DFT (PBEsol) run on CsKAu₂F₈ (space group Imm2) finished: calculated lowest direct bandgap = 2.655 eV
MS2 run on Be₅Ti (space group P6/mmm) finished: density of states N(E) averaged over approximately EF ± 0.2 eV = 0.303 states/eV per atom
HSE06 hybrid DFT run on Ag₂CdGeSe₂Te₂ (space group C2) finished: calculated lowest direct bandgap = 0.727 eV
r2SCAN meta-GGA run on Y₃Hf₂ZrP₆ (space group C2/m) finished: Hf–neighbour distance averaged over the 6 closest atoms = 2.651 Å, Zr–neighbour distance averaged over the 6 closest atoms = 2.674 Å
MACE-MPA-0 (machine-learned potential) run on VTiSi (space group I4/mmm) finished: bulk elastic modulus = 138 GPa
r2SCAN meta-GGA run on In₂Ga₄AlP₇ (space group Imm2) finished: calculated band-gap energy = 1.7 eV
SevenNet-l3i5 (machine-learned potential) run on Mo₂Mn₃Si (space group R3̄m), at the lattice parameters of Nb₂Mn₃Si (remark: without LO-TO splitting) finished: highest optical phonon frequency at Γ = 444 cm^-1
r2SCAN+rVV10 run on Cu₃In (space group I4/mmm), at the lattice parameters of Cu₃Al finished: density of states N(E) averaged over approximately EF ± 0.2 eV = 0.265 states/eV per atom, mean Fermi speed = 12.02 10⁵ m/s
r2SCAN-L run on Ag₃PS₄ (space group P4̄3m) finished: volume = 22 Å³/atom [experiment: Ag3PS4 (Pmn21): volume = 21.32 Å³/atom (diffraction)]
WC run on Pd3Se2 (space group R32) finished: volume = 19 Å³/atom
PET-MAD-S 1.6 (machine-learned potential) run on B₅N₃Sb₂ (space group Imm2) finished: E_f = 0.0 eV per atom
evGW@r2SCAN run on SrSb₂SnO₆ (space group R3), uniaxially strained by +1.5% along [0001] finished: calculated band-gap energy = 5.2 eV
r2SCAN meta-GGA run on BiPO₄ (space group Cmcm) finished: E_f = -2.1 eV per atom [experiment: BiPO4 (monoclinic, P21/c): formation enthalpy = -1173 kJ/mol, or -2.026 eV/atom]
rigid-ion Morse (force field) run on K2NiF4-type Ca₂SiO₄, (100) in-plane biaxial strain of +1% (remark: without LO-TO splitting) finished: highest optical phonon frequency at Γ = 839 cm^-1
CAM-B3LYP run on wurtzite BP finished: calculated band-gap energy = 4.7 eV [experiment: BP (F-43m): band gap = 2.0 eV (298 K)]
DFT (PBEsol) run on Sc₃In₃Ga₂N₈ (space group P2/m), (010) in-plane biaxial strain of -1.2% finished: ε(0) = 55